Crystal & Space group & Case & Method & Remark & Result & lab value \\
\hline
WC-type hafnium mononitride & - & - & WC & - & V/N 11.8 Å³/atom & HfN (Fm-3m): volume 11.53 Å³/atom (diffraction) \\
KLaZr$_2$O$_6$ (potassium lanthanum zirconium oxide) & #123 & - & optB88-vdW & doubtful & directionally averaged hole effective mass (harmonic mean) 1.686 m_0 & - \\
SrPd$_5$ intermetallic & #191 & - & GGA-PBEsol & - & compression modulus 130 GPa & - \\
LiNbO2 & P63/mmc & +3% biaxial strain in the (0001) plane & r²SCAN & - & calculated E$_g$ (direct) 1.665 eV & - \\